Relaxed structures from a DFT study of Mn on B's site in BAs (F-43m)

They can include metastable forms and reference structures, such as a clean host or a free molecule. Learned potentials proposed many of the starting structures, and made any amorphous part.

A periodic cell (As27B26Mn, charge -2, net moment 4 μB), relaxed in HSE06 with forces of up to 0.21 eV/Å left:
54
Lattice="-7.1767 0 7.1767 0 7.1767 7.1767 -7.1767 7.1767 0" pbc="T T T"
B -7.188 4.764 2.425
As -3.587 3.589 3.582
As -5.984 5.987 3.576
As -8.368 8.368 3.576
B -7.193 2.429 4.765
B -9.57 4.784 4.787
B -4.785 4.791 4.796
B -7.176 7.178 4.79
B -9.566 9.565 4.796
As -5.98 3.581 5.983
As -8.37 5.982 5.979
As -3.579 5.982 5.981
As -10.774 8.373 5.981
As -5.981 8.374 5.978
As -8.372 10.774 5.982
B -7.175 4.783 7.185
B -9.571 7.178 7.184
B -4.781 7.178 7.184
B -11.932 9.598 7.209
B -7.177 9.573 7.185
B -9.597 11.934 7.208
As -8.367 3.577 8.364
As -10.775 5.986 8.365
As -5.981 5.982 8.372
As -8.371 8.374 8.372
As -3.577 8.37 8.366
As -10.764 10.766 8.36
As -5.985 10.779 8.364
As -13.053 8.477 8.5
As -8.476 13.055 8.5
B -9.564 4.788 9.567
B -11.933 7.193 9.605
B -7.176 7.178 9.582
B -14.34 9.592 9.602
B -9.568 9.57 9.579
B -4.788 9.567 9.568
B -11.961 11.962 9.579
B -9.596 14.339 9.605
As -8.369 5.982 10.771
As -10.76 8.361 10.761
As -5.983 8.373 10.772
As -13.171 10.766 10.758
As -8.358 10.766 10.758
As -10.769 13.171 10.761
B -9.6 7.196 11.94
B -14.336 11.927 11.941
B -11.929 14.336 11.94
B -11.959 9.572 11.964
As -8.506 8.515 13.01
As -13.023 13.017 13.01
As -10.764 10.766 13.16
Mn -7.176 7.178 14.322
B -9.595 9.595 14.335
B -11.934 11.937 14.335

A periodic cell (As27B26Mn, charge +3, net moment 3 μB), relaxed in HSE06:
54
Lattice="-7.1767 0 7.1767 0 7.1767 7.1767 -7.1767 7.1767 0" pbc="T T T"
B -2.424 2.408 0.034
B -4.772 4.752 0.036
B -2.388 0.027 2.381
B -4.781 2.396 2.39
B -0.038 2.413 2.431
B -7.158 4.785 2.386
B -2.406 4.772 2.41
B -4.769 7.137 2.431
As -3.601 3.579 3.594
As -5.996 5.972 3.611
As -8.382 8.363 3.611
B -2.401 2.395 4.78
B -9.579 4.775 4.808
B -4.784 4.78 4.781
B -0.038 4.756 4.777
B -2.421 7.141 4.776
B -7.189 7.167 4.799
B -4.795 9.561 4.8
As -6 3.647 5.997
As -8.382 5.975 5.992
As -3.615 5.979 5.983
As -10.712 8.355 5.998
As -5.992 8.363 5.986
As -8.379 10.738 5.983
Mn -6.215 0.964 6.232
B -2.379 4.799 7.128
B -7.207 4.787 7.207
B -9.572 7.146 7.207
B -4.802 7.171 7.182
B -11.931 9.602 7.187
B -7.186 9.551 7.183
As -8.388 3.586 8.388
As -10.77 5.965 8.388
As -5.992 5.979 8.374
As -8.379 8.361 8.374
As -3.611 8.364 8.37
As -5.995 10.742 8.372
As -10.752 10.78 8.425
As -8.455 13.071 8.461
As -13.098 8.435 8.562
B -4.808 4.787 9.575
B -7.205 7.15 9.566
B -9.568 9.546 9.575
As -5.994 8.363 10.701
As -8.385 5.969 10.769
As -10.772 8.373 10.781
As -13.161 10.761 10.783
As -8.405 10.772 10.762
As -10.76 13.123 10.763
B -4.771 7.165 11.932
B -7.195 9.585 11.934
As -8.539 8.438 13.1
As -13.1 12.987 13.107
As -10.778 10.754 13.17

A periodic cell (As27B26Mn, net moment 4 μB), relaxed in HSE06 with forces of up to 0.14 eV/Å left:
54
Lattice="-7.1767 0 7.1767 0 7.1767 7.1767 -7.1767 7.1767 0" pbc="T T T"
Mn -7.169 7.185 0.031
B -4.777 2.399 2.399
B -7.162 4.76 2.437
B -9.591 7.193 2.436
B -4.746 7.178 2.436
B -7.175 9.611 2.437
As -3.58 3.597 3.593
As -5.974 5.99 3.602
As -8.363 8.38 3.602
B -7.18 2.428 4.76
B -9.559 4.795 4.798
B -4.776 4.792 4.8
B -11.928 7.176 4.761
B -7.168 7.185 4.801
B -9.561 9.579 4.8
B -4.779 9.575 4.798
As -5.983 3.595 5.983
As -8.364 5.99 5.99
As -3.578 5.999 5.983
As -10.759 8.372 5.983
As -5.973 8.38 5.99
As -8.354 10.775 5.983
B -9.584 2.427 7.164
B -4.774 2.405 7.169
B -11.929 4.767 7.164
B -7.17 4.792 7.188
B -2.386 4.789 7.169
B -9.564 7.183 7.188
B -4.774 7.187 7.188
B -7.167 9.578 7.188
As -8.366 3.593 8.369
As -10.762 5.986 8.369
As -5.976 5.994 8.371
As -8.361 8.377 8.371
As -3.575 8.385 8.369
As -10.757 10.774 8.383
As -5.971 10.777 8.369
As -13.034 8.5 8.546
As -8.48 13.047 8.546
B -9.56 4.794 9.575
B -4.784 4.801 9.573
B -7.168 7.185 9.576
B -9.553 9.569 9.573
As -8.362 5.991 10.768
As -10.75 8.378 10.774
As -5.975 8.379 10.768
As -13.153 10.78 10.773
As -8.361 10.767 10.773
As -10.764 13.169 10.774
B -9.586 7.195 11.938
B -14.333 11.943 11.937
As -8.484 8.507 13.037
As -13.03 13.041 13.037
As -10.757 10.774 13.168

A periodic cell (As27B26Mn, charge -1, net moment 1 μB), relaxed in HSE06 with forces of up to 0.22 eV/Å left:
54
Lattice="-7.1767 0 7.1767 0 7.1767 7.1767 -7.1767 7.1767 0" pbc="T T T"
B -4.784 2.393 2.415
B -7.175 4.783 2.417
B -9.57 7.179 2.418
As -3.58 3.597 3.603
As -5.975 5.992 3.59
As -8.361 8.379 3.589
B -7.193 2.438 4.778
B -9.56 4.793 4.796
B -4.782 4.8 4.804
B -11.922 7.162 4.78
B -7.168 7.186 4.798
B -9.555 9.571 4.804
As -5.98 3.597 5.989
As -8.364 5.99 5.989
As -3.579 5.997 5.989
As -10.759 8.374 5.989
As -5.971 8.382 5.989
As -8.357 10.774 5.988
B -9.608 2.451 7.186
B -11.906 4.743 7.186
B -7.17 4.795 7.196
B -9.56 7.183 7.196
B -4.776 7.187 7.196
B -11.95 9.582 7.189
B -7.167 9.576 7.196
B -9.565 11.964 7.188
As -8.367 3.596 8.382
As -10.76 5.986 8.383
As -5.973 5.991 8.387
As -13.107 8.425 8.443
As -8.364 8.38 8.387
As -3.577 8.385 8.383
As -10.757 10.774 8.363
As -5.97 10.775 8.382
As -8.408 13.121 8.443
B -9.554 4.8 9.592
B -11.943 7.192 9.594
B -7.169 7.185 9.595
B -14.338 9.588 9.593
B -9.564 9.582 9.58
B -11.949 11.966 9.58
As -8.358 5.994 10.795
As -10.762 8.375 10.763
As -5.979 8.377 10.795
As -13.155 10.765 10.76
As -8.359 10.783 10.761
As -10.751 13.172 10.763
B -9.592 7.208 11.956
B -11.952 9.578 11.972
B -14.321 11.932 11.954
As -8.513 8.538 13.084
As -13.002 13.008 13.084
As -10.757 10.774 13.168
Mn -7.169 7.184 14.237

A periodic cell (As27B26Mn, charge -1, net moment 3 μB), relaxed in HSE06 with forces of up to 0.18 eV/Å left:
54
Lattice="-7.1767 0 7.1767 0 7.1767 7.1767 -7.1767 7.1767 0" pbc="T T T"
B -4.779 2.398 2.401
B -7.163 4.779 2.435
B -9.575 7.183 2.436
B -4.761 7.187 2.437
B -7.174 9.591 2.435
As -3.58 3.597 3.6
As -5.968 5.989 3.609
As -8.369 8.381 3.609
B -7.182 2.439 4.758
B -9.56 4.793 4.796
B -4.775 4.791 4.817
B -11.92 7.165 4.763
B -7.169 7.185 4.808
B -9.563 9.579 4.817
As -5.979 3.584 5.996
As -8.367 5.987 5.993
As -3.568 5.997 5.992
As -10.769 8.373 5.993
As -5.969 8.384 5.992
As -8.358 10.786 5.994
B -9.59 2.43 7.163
B -11.924 4.763 7.163
B -7.17 4.789 7.195
B -9.566 7.183 7.195
B -4.77 7.188 7.193
B -11.962 9.567 7.208
B -7.166 9.583 7.193
B -9.552 11.98 7.207
As -8.368 3.583 8.373
As -10.772 5.987 8.376
As -5.971 5.991 8.378
As -8.364 8.382 8.378
As -3.566 8.383 8.376
As -10.757 10.774 8.369
As -5.969 10.787 8.374
As -13.113 8.423 8.511
As -8.402 13.123 8.51
B -9.559 4.795 9.576
B -7.168 7.186 9.582
B -9.56 9.579 9.579
B -11.953 11.969 9.58
As -8.365 5.992 10.775
As -10.759 8.375 10.764
As -5.973 8.379 10.776
As -13.159 10.767 10.76
As -8.355 10.78 10.761
As -10.754 13.173 10.764
B -9.593 7.205 11.938
B -14.332 11.932 11.933
B -11.953 9.579 11.971
As -8.5 8.533 13.022
As -13.015 13.014 13.022
As -10.757 10.773 13.171
Mn -7.169 7.185 14.272

A periodic cell (As27B26Mn, charge -1, net moment 5 μB), relaxed in HSE06 with forces of up to 0.18 eV/Å left:
54
Lattice="-7.1767 0 7.1767 0 7.1767 7.1767 -7.1767 7.1767 0" pbc="T T T"
Mn -7.168 7.185 0.018
B -4.782 2.397 2.398
B -7.183 4.767 2.429
B -9.586 7.172 2.43
As -3.58 3.597 3.59
As -5.978 5.995 3.58
As -8.359 8.376 3.58
B -7.188 2.427 4.775
B -9.562 4.791 4.797
B -4.784 4.798 4.792
B -11.927 7.167 4.772
B -7.168 7.185 4.796
B -9.553 9.572 4.792
As -5.972 3.592 5.986
As -8.366 5.989 5.987
As -3.576 5.986 5.985
As -10.761 8.384 5.984
As -5.972 8.381 5.987
As -8.365 10.779 5.986
B -9.582 2.424 7.171
B -11.932 4.77 7.171
B -7.166 4.793 7.188
B -9.564 7.188 7.188
B -4.773 7.183 7.188
B -11.922 9.61 7.198
B -7.171 9.578 7.188
B -9.592 11.937 7.198
As -8.359 3.589 8.373
As -10.765 5.992 8.375
As -5.97 5.988 8.38
As -8.368 8.383 8.38
As -3.572 8.378 8.375
As -10.757 10.774 8.356
As -5.978 10.782 8.373
As -13.017 8.514 8.501
As -8.496 13.034 8.501
B -9.555 4.797 9.574
B -11.928 7.199 9.606
B -7.169 7.185 9.582
B -14.33 9.603 9.605
B -9.565 9.58 9.584
B -11.949 11.967 9.584
As -8.363 5.991 10.778
As -10.754 8.362 10.775
As -5.974 8.38 10.777
As -13.167 10.777 10.774
As -8.347 10.77 10.774
As -10.76 13.185 10.774
B -9.587 7.204 11.949
B -11.952 9.579 11.974
B -14.325 11.944 11.952
As -8.491 8.508 13.037
As -13.022 13.04 13.037
As -10.757 10.774 13.18

A periodic cell (As27B26Mn, charge +1, net moment 1 μB), relaxed in HSE06:
54
Lattice="-7.1767 0 7.1767 0 7.1767 7.1767 -7.1767 7.1767 0" pbc="T T T"
Mn -7.164 7.234 0.13
B -2.41 0.078 2.416
B -4.771 2.452 2.386
B -7.149 4.811 2.416
As -3.574 3.647 3.576
As -5.97 6.043 3.586
As -8.353 8.429 3.586
B -4.761 0.075 4.765
B -7.152 2.459 4.765
B -2.376 2.45 4.776
B -9.554 4.842 4.788
B -4.773 4.843 4.776
B -7.162 7.235 4.785
As -5.974 3.655 5.966
As -8.358 6.04 5.974
As -3.585 6.044 5.965
As -10.74 8.426 5.966
As -5.966 8.431 5.974
As -8.351 10.814 5.966
B -4.745 2.476 7.132
B -2.408 4.812 7.13
B -9.57 2.467 7.173
B -11.93 4.828 7.174
B -7.162 4.845 7.175
B -9.553 7.235 7.175
B -4.772 7.235 7.175
B -7.163 9.625 7.175
As -8.357 3.65 8.36
As -10.745 6.038 8.36
As -5.968 6.042 8.363
As -8.356 8.428 8.363
As -3.58 8.434 8.359
As -10.753 10.821 8.377
As -5.966 10.82 8.358
As -12.993 8.579 8.502
As -8.516 13.059 8.501
B -7.173 2.486 9.596
B -9.553 4.842 9.563
B -4.777 4.85 9.569
B -11.911 7.219 9.596
B -7.162 7.235 9.564
B -9.547 9.621 9.569
As -8.358 6.037 10.749
As -5.967 8.433 10.748
As -10.737 8.433 10.776
As -13.143 10.837 10.775
As -8.356 10.813 10.772
As -10.762 13.216 10.773
B -7.172 4.837 11.944
B -9.561 7.22 11.944
B -11.946 9.629 11.967
As -8.433 8.505 13.068
As -13.068 13.142 13.067
As -10.75 10.824 13.158

A periodic cell (As27B26Mn, charge +1, net moment 3 μB), relaxed in HSE06 with forces of up to 0.11 eV/Å left:
54
Lattice="-7.1767 0 7.1767 0 7.1767 7.1767 -7.1767 7.1767 0" pbc="T T T"
Mn -7.163 7.235 0.095
B -2.408 0.079 2.409
B -4.773 2.448 2.394
B -7.146 4.808 2.411
As -3.574 3.647 3.578
As -5.971 6.042 3.585
As -8.354 8.428 3.585
B -4.758 0.067 4.769
B -2.376 2.45 4.777
B -7.161 2.465 4.767
B -9.554 4.842 4.785
B -4.772 4.844 4.778
B -7.162 7.235 4.782
As -5.975 3.658 5.968
As -8.358 6.04 5.972
As -3.584 6.046 5.968
As -10.74 8.424 5.968
As -5.966 8.431 5.972
As -8.349 10.812 5.968
B -4.744 2.479 7.133
B -2.403 4.816 7.133
B -9.583 2.482 7.172
B -11.918 4.812 7.172
B -7.163 4.849 7.175
B -9.55 7.234 7.175
B -4.774 7.236 7.175
B -7.162 9.621 7.175
As -8.361 3.657 8.358
As -10.742 6.034 8.358
As -5.968 6.043 8.365
As -8.356 8.427 8.365
As -3.582 8.437 8.358
As -10.75 10.824 8.375
As -5.963 10.813 8.358
As -12.972 8.606 8.533
As -8.528 13.042 8.533
B -7.178 2.485 9.588
B -9.551 4.846 9.57
B -4.777 4.849 9.568
B -11.917 7.215 9.586
B -7.162 7.235 9.568
B -9.548 9.621 9.568
As -8.353 6.041 10.76
As -10.74 8.428 10.771
As -5.971 8.429 10.76
As -13.148 10.833 10.77
As -8.353 10.814 10.77
As -10.761 13.219 10.772
B -7.164 4.829 11.944
B -9.566 7.227 11.945
B -11.947 9.628 11.961
As -8.483 8.562 13.053
As -13.018 13.086 13.053
As -10.751 10.823 13.157

A periodic cell (As27B26Mn, charge +1, net moment 3 μB), relaxed in DD-RSH-CAM with forces of up to 0.11 eV/Å left:
54
Lattice="-7.1767 0 7.1767 0 7.1767 7.1767 -7.1767 7.1767 0" pbc="T T T"
B -2.407 0.082 2.412
B -4.774 2.448 2.397
B -7.144 4.811 2.413
As -3.574 3.647 3.582
As -5.971 6.042 3.587
As -8.354 8.428 3.587
B -4.752 0.067 4.766
B -7.161 2.472 4.765
B -2.376 2.45 4.781
B -9.553 4.843 4.786
B -4.772 4.844 4.78
B -7.163 7.235 4.785
As -5.974 3.658 5.97
As -8.358 6.04 5.973
As -3.584 6.046 5.971
As -10.74 8.425 5.971
As -5.967 8.43 5.973
As -8.35 10.813 5.97
B -4.744 2.478 7.138
B -2.404 4.815 7.138
B -9.587 2.485 7.177
B -11.914 4.809 7.177
B -7.162 4.849 7.177
Mn -14.34 7.235 7.224
B -9.55 7.235 7.177
B -4.775 7.236 7.177
B -7.162 9.621 7.177
As -8.361 3.658 8.36
As -10.74 6.034 8.361
As -5.969 6.043 8.366
As -8.355 8.427 8.367
As -3.584 8.436 8.361
As -10.751 10.823 8.372
As -5.964 10.813 8.36
As -12.965 8.61 8.544
As -8.536 13.036 8.545
B -7.18 2.483 9.589
B -9.551 4.846 9.574
B -4.776 4.849 9.568
B -11.917 7.212 9.588
B -7.162 7.235 9.57
B -9.549 9.622 9.568
As -8.352 6.042 10.761
As -10.742 8.427 10.769
As -5.972 8.428 10.762
As -13.149 10.83 10.767
As -8.351 10.818 10.767
As -10.759 13.22 10.769
B -7.163 4.823 11.941
B -9.572 7.227 11.942
B -11.948 9.627 11.962
As -8.512 8.589 13.032
As -12.99 13.058 13.033
As -10.751 10.823 13.162

A periodic cell (As27B26Mn, charge +4, net moment 4 μB), relaxed in DD-RSH-CAM:
54
Lattice="-7.1767 0 7.1767 0 7.1767 7.1767 -7.1767 7.1767 0" pbc="T T T"
B -2.437 2.413 0.036
B -4.767 4.736 0.039
B -2.38 0.036 2.374
B -4.783 2.395 2.397
B -0.042 2.416 2.428
B -7.15 4.789 2.381
B -2.404 4.773 2.403
B -4.768 7.131 2.426
As -3.598 3.581 3.604
As -5.991 5.976 3.616
As -8.376 8.37 3.615
B -2.399 2.395 4.777
B -0.054 4.745 4.773
B -4.783 4.781 4.777
B -2.433 7.132 4.771
B -7.188 7.169 4.789
B -4.804 9.554 4.797
As -5.998 3.65 6
As -8.377 5.98 5.996
As -3.618 5.976 5.994
As -10.708 8.358 5.998
As -5.995 8.361 6
As -8.382 10.736 5.994
Mn -6.242 0.942 6.234
B -2.389 4.791 7.136
B -7.205 4.791 7.195
B -9.57 7.148 7.196
B -4.802 7.17 7.18
B -7.19 9.55 7.182
B -11.927 9.606 7.189
As -8.382 3.592 8.394
As -10.763 5.969 8.393
As -5.993 5.981 8.384
As -8.379 8.359 8.384
As -3.614 8.369 8.381
As -5.991 10.737 8.382
As -10.755 10.777 8.423
As -8.452 13.071 8.455
As -13.074 8.458 8.591
B -4.808 4.785 9.567
B -7.205 7.151 9.565
B -9.573 9.548 9.568
As -5.996 8.361 10.713
As -10.746 13.119 10.749
As -8.387 5.97 10.776
As -10.769 8.382 10.787
As -13.15 10.769 10.791
As -8.408 10.78 10.751
B -7.211 9.598 11.928
B -11.935 14.323 11.926
B -9.576 11.952 11.975
As -8.596 8.476 13.08
As -13.058 12.925 13.08
As -10.772 10.759 13.168

A periodic cell (As27B26Mn, charge +2, net moment 2 μB), relaxed in DD-RSH-CAM:
54
Lattice="-7.1767 0 7.1767 0 7.1767 7.1767 -7.1767 7.1767 0" pbc="T T T"
B -2.431 2.409 0.035
B -4.77 4.743 0.036
B -2.388 0.005 2.388
B -4.784 2.393 2.391
B -0.037 2.414 2.445
B -7.177 4.788 2.39
B -2.409 4.77 2.416
B -4.767 7.137 2.445
As -3.606 3.573 3.599
As -6 5.968 3.604
As -8.385 8.359 3.604
B -2.398 2.389 4.786
B -0.044 4.749 4.784
B -9.577 4.777 4.806
B -4.788 4.783 4.787
B -2.428 7.137 4.783
B -7.188 7.168 4.801
B -4.799 9.557 4.808
As -6.006 3.648 5.992
As -8.381 5.975 5.99
As -3.611 5.969 5.991
As -10.711 8.35 5.993
As -5.995 8.36 5.99
As -8.388 10.743 5.992
Mn -6.21 0.969 6.239
B -7.207 4.787 7.209
B -2.391 4.788 7.166
B -9.572 7.146 7.209
B -4.8 7.17 7.186
B -11.93 9.604 7.207
B -7.187 9.553 7.187
As -8.388 3.583 8.389
As -10.773 5.965 8.389
As -5.993 5.977 8.375
As -8.381 8.361 8.375
As -3.605 8.359 8.377
As -5.999 10.748 8.378
As -10.746 10.787 8.4
As -8.383 13.143 8.382
As -13.096 8.436 8.57
B -4.804 4.782 9.575
B -7.203 7.153 9.569
B -9.574 9.552 9.575
As -5.996 8.36 10.705
As -8.401 10.785 10.742
As -10.745 13.13 10.74
As -8.385 5.97 10.77
As -10.771 8.375 10.78
As -13.16 10.764 10.782
B -7.222 9.596 11.928
B -11.938 14.31 11.927
As -8.56 8.45 13.088
As -13.085 12.968 13.093
As -10.776 10.755 13.164

A periodic cell (As27B26Mn, charge +2, net moment 4 μB), relaxed in DD-RSH-CAM with forces of up to 0.12 eV/Å left:
54
Lattice="-7.1767 0 7.1767 0 7.1767 7.1767 -7.1767 7.1767 0" pbc="T T T"
B -2.378 0.024 2.369
B -4.79 2.389 2.401
B -0.034 2.421 2.437
B -7.161 4.794 2.374
B -2.405 4.774 2.409
B -4.76 7.141 2.436
As -3.602 3.578 3.596
As -5.992 5.971 3.606
As -8.384 8.365 3.606
B -2.402 2.389 4.782
B -9.571 4.783 4.795
B -4.791 4.777 4.783
B -2.436 7.149 4.766
B -7.185 7.171 4.792
B -4.793 9.561 4.79
B -7.197 11.919 4.766
As -6.012 3.639 5.989
As -8.378 5.978 5.988
As -3.617 5.976 5.979
As -10.719 8.345 5.99
As -5.99 8.364 5.983
As -8.378 10.737 5.978
Mn -6.247 0.934 6.282
B -2.367 4.81 7.123
B -7.205 4.79 7.205
B -9.568 7.151 7.205
B -4.8 7.172 7.183
B -11.93 9.604 7.189
B -7.183 9.553 7.182
B -2.443 9.595 7.199
B -4.761 11.912 7.198
As -8.39 3.582 8.381
As -10.774 5.963 8.38
As -5.994 5.981 8.375
As -8.376 8.36 8.374
As -3.611 8.369 8.375
As -5.989 10.743 8.376
As -10.742 10.788 8.412
As -8.418 13.107 8.435
As -13.08 8.453 8.615
B -4.801 4.789 9.566
B -7.2 7.156 9.572
B -9.564 9.555 9.567
As -6 8.36 10.728
As -8.383 5.969 10.775
As -10.761 8.373 10.78
As -13.16 10.768 10.781
As -8.399 10.777 10.754
As -10.758 13.129 10.757
B -7.237 9.59 11.941
B -11.943 14.308 11.939
As -8.573 8.421 13.126
As -13.121 12.956 13.133
As -10.776 10.756 13.161

A periodic cell (As27B26Mn, charge -2, net moment 4 μB), relaxed in DD-RSH-CAM with forces of up to 0.11 eV/Å left:
54
Lattice="-7.1767 0 7.1767 0 7.1767 7.1767 -7.1767 7.1767 0" pbc="T T T"
B -7.183 4.757 2.428
B -9.598 7.17 2.43
As -3.588 3.59 3.575
As -5.985 5.987 3.577
As -8.367 8.369 3.577
B -9.573 4.781 4.792
B -4.786 4.79 4.792
B -7.176 7.178 4.797
B -9.566 9.566 4.792
As -5.986 3.587 5.976
As -8.372 5.981 5.974
As -3.583 5.987 5.975
As -10.769 8.369 5.975
As -5.98 8.374 5.974
As -8.366 10.769 5.976
B -7.177 4.787 7.187
B -9.569 7.176 7.186
B -4.783 7.18 7.186
B -11.934 9.6 7.193
B -7.175 9.569 7.187
B -9.595 11.932 7.193
As -10.764 10.766 8.349
As -8.369 3.583 8.361
As -10.772 5.983 8.362
As -5.981 5.984 8.368
As -8.371 8.372 8.368
As -3.58 8.373 8.362
As -5.983 10.773 8.361
As -13.027 8.504 8.513
As -8.502 13.028 8.513
B -9.565 4.788 9.569
B -11.93 7.185 9.607
B -7.176 7.178 9.581
B -14.345 9.599 9.605
B -9.568 9.569 9.58
B -4.787 9.567 9.569
B -11.96 11.963 9.58
As -8.37 5.983 10.763
As -10.761 8.353 10.762
As -5.982 8.373 10.764
As -13.178 10.769 10.762
As -8.351 10.764 10.762
As -10.768 13.179 10.762
B -9.597 7.194 11.94
B -7.192 9.6 11.943
B -14.336 11.932 11.942
B -11.932 14.338 11.94
B -11.956 9.575 11.969
As -8.516 8.521 13.009
As -13.012 13.011 13.008
As -10.764 10.766 13.169
Mn -7.176 7.178 14.344
B -9.594 9.597 14.346
B -11.935 11.935 14.346

A periodic cell (As27B26Mn, charge +3, net moment 3 μB), relaxed in DD-RSH-CAM with forces of up to 0.12 eV/Å left:
54
Lattice="-7.1767 0 7.1767 0 7.1767 7.1767 -7.1767 7.1767 0" pbc="T T T"
B -2.433 2.414 0.04
B -4.767 4.741 0.042
B -2.379 0.028 2.375
B -4.784 2.393 2.398
B -0.042 2.417 2.438
B -7.157 4.792 2.38
B -2.406 4.773 2.412
B -4.766 7.133 2.437
As -3.601 3.579 3.597
As -5.995 5.971 3.614
As -8.382 8.365 3.614
B -2.404 2.391 4.784
B -0.041 4.747 4.773
B -9.578 4.775 4.806
B -4.787 4.778 4.785
B -2.43 7.14 4.771
B -7.188 7.168 4.799
B -4.794 9.562 4.8
As -6.004 3.648 5.999
As -8.381 5.976 5.992
As -3.618 5.978 5.982
As -10.711 8.351 6
As -5.992 8.363 5.986
As -8.38 10.734 5.982
Mn -6.228 0.951 6.238
B -2.372 4.806 7.125
B -7.208 4.79 7.208
B -9.57 7.145 7.208
B -4.801 7.172 7.182
B -11.928 9.606 7.197
B -7.186 9.551 7.183
As -8.388 3.587 8.389
As -10.771 5.964 8.388
As -5.992 5.98 8.375
As -8.378 8.361 8.374
As -3.614 8.365 8.374
As -5.993 10.738 8.377
As -10.745 10.786 8.419
As -8.43 13.095 8.437
As -13.092 8.441 8.592
B -4.805 4.788 9.573
B -7.205 7.15 9.565
B -9.568 9.55 9.573
As -5.998 8.358 10.705
As -8.385 5.97 10.771
As -10.773 8.374 10.778
As -13.16 10.761 10.781
As -8.405 10.781 10.753
As -10.749 13.122 10.753
B -7.206 9.595 11.929
B -11.939 14.327 11.927
As -8.582 8.458 13.085
As -13.081 12.943 13.093
As -10.777 10.754 13.171

A periodic cell (As27B26Mn, net moment 4 μB), relaxed in DD-RSH-CAM with forces of up to 0.25 eV/Å left:
54
Lattice="-7.1767 0 7.1767 0 7.1767 7.1767 -7.1767 7.1767 0" pbc="T T T"
Mn -7.169 7.185 0.047
B -4.778 2.399 2.399
B -7.163 4.758 2.436
B -9.594 7.193 2.437
B -4.743 7.178 2.437
As -3.58 3.597 3.591
As -5.975 5.991 3.599
As -8.362 8.379 3.599
B -7.181 2.428 4.76
B -9.558 4.796 4.798
B -4.776 4.792 4.798
B -11.927 7.175 4.761
B -7.168 7.185 4.798
B -9.561 9.578 4.798
B -4.779 9.575 4.798
As -5.983 3.595 5.982
As -8.363 5.991 5.989
As -3.578 5.998 5.982
As -10.759 8.372 5.982
As -5.974 8.38 5.989
As -8.354 10.775 5.982
B -9.587 2.429 7.165
B -4.768 2.41 7.167
B -11.927 4.764 7.165
B -7.17 4.793 7.187
B -2.392 4.783 7.167
B -9.563 7.184 7.187
B -4.774 7.187 7.187
B -7.168 9.578 7.187
As -8.366 3.594 8.368
As -10.762 5.986 8.369
As -5.977 5.995 8.37
As -8.36 8.376 8.37
As -3.575 8.384 8.369
As -10.757 10.774 8.382
As -5.971 10.777 8.368
As -13.011 8.521 8.557
As -8.502 13.026 8.557
B -9.559 4.795 9.575
B -4.786 4.802 9.572
B -7.168 7.185 9.577
B -14.351 9.612 9.612
B -9.552 9.568 9.572
As -8.361 5.992 10.77
As -10.748 8.376 10.776
As -5.976 8.379 10.77
As -13.155 10.781 10.775
As -8.359 10.766 10.775
As -10.766 13.171 10.776
B -9.586 7.196 11.937
B -14.332 11.943 11.937
As -8.494 8.515 13.03
As -13.019 13.032 13.03
As -10.757 10.774 13.167

A periodic cell (As27B26Mn, charge -1, net moment 1 μB), relaxed in DD-RSH-CAM with forces of up to 0.11 eV/Å left:
54
Lattice="-7.1767 0 7.1767 0 7.1767 7.1767 -7.1767 7.1767 0" pbc="T T T"
B -4.782 2.393 2.408
B -7.176 4.781 2.421
B -9.571 7.173 2.425
As -3.58 3.596 3.598
As -5.974 5.99 3.591
As -8.362 8.378 3.591
B -7.19 2.439 4.77
B -9.563 4.79 4.799
B -4.78 4.796 4.805
B -11.925 7.162 4.779
B -7.168 7.184 4.8
B -9.557 9.571 4.805
As -5.976 3.591 5.99
As -8.365 5.988 5.989
As -3.574 5.993 5.989
As -10.763 8.376 5.991
As -5.971 8.381 5.989
As -8.36 10.777 5.989
B -9.597 2.438 7.182
B -11.918 4.754 7.181
B -7.168 4.792 7.194
B -9.562 7.184 7.195
B -4.774 7.185 7.194
B -11.938 9.593 7.202
B -7.168 9.577 7.194
B -9.568 11.959 7.2
As -8.363 3.59 8.38
As -10.764 5.988 8.38
As -5.971 5.989 8.386
As -8.365 8.381 8.386
As -3.572 8.379 8.382
As -10.753 10.777 8.364
As -5.973 10.778 8.38
As -13.074 8.452 8.468
As -8.426 13.099 8.463
B -9.554 4.798 9.584
B -11.941 7.192 9.601
B -7.169 7.185 9.591
B -14.336 9.588 9.598
B -9.563 9.581 9.587
B -11.95 11.966 9.588
As -8.361 5.991 10.787
As -10.765 8.365 10.764
As -5.976 8.377 10.788
As -13.165 10.765 10.764
As -8.349 10.784 10.762
As -10.752 13.181 10.769
B -9.596 7.206 11.946
B -11.951 9.579 11.975
B -14.324 11.933 11.95
As -8.524 8.546 13.035
As -13.007 13.01 13.056
As -10.757 10.774 13.183
Mn -7.175 7.202 14.253

A periodic cell (As27B26Mn, charge -1, net moment 3 μB), relaxed in DD-RSH-CAM with forces of up to 0.24 eV/Å left:
54
Lattice="-7.1767 0 7.1767 0 7.1767 7.1767 -7.1767 7.1767 0" pbc="T T T"
B -4.776 2.4 2.399
B -7.157 4.77 2.441
B -9.583 7.197 2.443
B -4.754 7.174 2.443
B -7.18 9.601 2.442
As -3.58 3.597 3.592
As -5.971 5.986 3.611
As -8.366 8.384 3.611
B -7.18 2.434 4.759
B -9.565 4.789 4.794
B -4.77 4.789 4.815
B -11.923 7.176 4.759
B -7.169 7.185 4.809
B -9.567 9.581 4.815
As -5.988 3.593 5.984
As -8.368 5.986 5.984
As -3.574 6.004 5.985
As -10.763 8.367 5.985
As -5.969 8.384 5.983
As -8.349 10.777 5.984
B -9.586 2.429 7.172
B -4.777 2.402 7.18
B -11.928 4.765 7.172
B -7.172 4.793 7.194
B -9.563 7.181 7.194
B -4.774 7.19 7.193
B -7.165 9.578 7.193
B -9.56 11.968 7.18
As -8.364 3.59 8.37
As -10.766 5.988 8.37
As -5.974 5.991 8.374
As -8.363 8.379 8.374
As -3.571 8.383 8.37
As -10.757 10.774 8.377
As -5.973 10.78 8.37
As -13.052 8.481 8.561
As -8.462 13.066 8.56
B -9.561 4.793 9.576
B -7.168 7.185 9.582
B -9.557 9.574 9.582
B -11.957 11.974 9.582
As -8.362 5.989 10.765
As -10.753 8.369 10.765
As -5.974 8.382 10.766
As -13.163 10.775 10.764
As -8.35 10.773 10.764
As -10.76 13.178 10.765
B -9.591 7.194 11.935
B -14.334 11.936 11.935
B -11.948 9.582 11.97
As -8.513 8.537 13.007
As -13.001 13.01 13.007
As -10.757 10.774 13.178
Mn -7.169 7.186 14.303
